Simulation summary

Within DFT (PBEsol), Ga3PAs2 [Cm] (Cm order with 50% unlike pairs) is found to have a volume of 21.8 Å^3/atom.
Hf2N2S [P63/mmc] (under biaxial strain of -4.5% in the (0001) plane, other dimensions fixed) was studied in PET-OMat-S (machine-learned potential), where its E(ε) − E(0) equals 93.65 meV per atom and its avg. in-plane stress (+ = tension) equals -25.77 GPa.
Within DFT (PBE), a 2D sheet of SnZrSe4 (uniaxially strained by +1% along a shortest lattice vector) is found to have an electronic density of states near the Fermi level (within about 0.2 eV) of 0.200 states/eV per atom.
Within AM05, PbMo6S8 Chevrel phase (remark: doubtful: the average over energy may be far from the value at the Fermi level itself, and can even change the other way) is found to have an electronic density of states near the Fermi level (within about 0.4 eV) of 0.497 states/eV per atom.
Within WC, a 2D sheet of SnSe (both in-plane lattice constants changed by +0.75%) is found to have an electron affinity χ of 3.65 eV.
Within PW91, AgAuSb [P4/nmm] is found to have an electronic density of states near the Fermi level (within about 0.2 eV) of 0.327 states/eV per atom.
Within DFT (LDA), Ti5CN4 [I4/m] is found to have a volume of 9.3 Å^3/atom.
Zn4S3Se [P3m1] was studied in HSE06@PBE, where its calculated minimum direct band gap equals 2.708 eV.
Sc2InN3 [P-3m1] (+2% uniaxial strain along [0001], other dimensions held) was studied in DFT (PBEsol), where its calculated energy band gap equals 0.88 eV.
SnGe3O8 [C2/m] (-1% uniaxial deformation along [001]) was studied in PET-OMat-S+D3(BJ) (machine-learned potential), where its volume equals 10.2 Å^3/atom.
Within PW91, ZrAl3-type Pd3Mn (spin-restricted) is found to have an electronic density of states near the Fermi level (within about 0.4 eV) of 2.029 states/eV per atom.
Mn6SnO8 [Immm] was studied in PBE+U, where its ΔHf equals -1.72 eV atom⁻¹.
Experimentally, MoP (P-6m2) has a volume of 14.35 Å³/atom (diffraction). Within PET-OMat-S (machine-learned potential), MoP [P63/mmc] (started as NiAs type) is found to have a volume of 14.5 Å^3/atom.
A 2D sheet of SnVSe4 (ε = +2% along the shortest lattice translation, zero transverse strain) was studied in DFT (LDA), where its magnetization M equals 0.00 μB per atom.
Within DFT (r2SCAN), HfMo2 [Fd-3m] (+0.5% uniaxial strain along [110]) is found to have an electronic density of states near the Fermi level (within about 0.2 eV) of 0.489 states/eV per atom, an E(ε) − E(0) of 0.266 meV per atom and a σ (uniaxial, tension positive) of 1.016 GPa.
Within AM05, Zn2HgSeTe2 [P3m1] (under biaxial strain of +4.5% in the (10-10) plane, other dimensions fixed) (remark: doubtful: the gap is so narrow that the bands may be crossed or inverted) is found to have a calculated minimum direct band gap of 0.118 eV.
Cd3Y [Fm-3m] was studied in PW91, where its compression modulus equals 59 GPa.
SnAlTa6C4 [P-6m2] was studied in rev-vdW-DF2, where its electronic density of states near the Fermi level (within about 0.4 eV) equals 0.344 states/eV per atom.
SnSi2CGe2 [P3m1] was studied in DFT (r2SCAN), where its volume equals 19.7 Å^3/atom.
PdAu4Cu3Sn4 [C2/m] (at 6 GPa) was studied in RPBE, where its electronic density of states near the Fermi level (within about 0.4 eV) equals 0.313 states/eV per atom.
Experimentally, TiO2 (P42/mnm) has a density of 4.23 g/cm³ (rutile, from specific gravity) and a = 4.593, c = 2.961 Å (rutile). Within DFT (PBEsol), rutile (TiO2) is found to have a D_calc of 4.270 g cm⁻³, an average distance from each atom to its closest neighbor of 1.944 Å, a lattice parameter a of 4.594 Å, a c lattice constant of 2.943 Å and a shortest interatomic distance involving Ti of 1.944 Å.
Al2Cu2SbPCl2 [C2] was studied in DFT (PBE), where its volume equals 26.0 Å^3/atom.
CuAu-ordered AlGaAs2 [P-4m2] was studied in PBEsol+D3, where its volume equals 22.6 Å^3/atom.
Within DFT (PBE), GaAlP2 [P3m1] (ε_biax = -2% in the (0001) plane) is found to have a lattice parameter a of 3.804 Å, a c lattice constant of 6.443 Å, a D_calc of 3.263 g cm⁻³, an average distance from each atom to its closest neighbor of 2.350 Å, a shortest Al–neighbor distance in the first coordination shell of 2.348 Å and a maximum first-shell Al–neighbour separation r_max of 2.386 Å.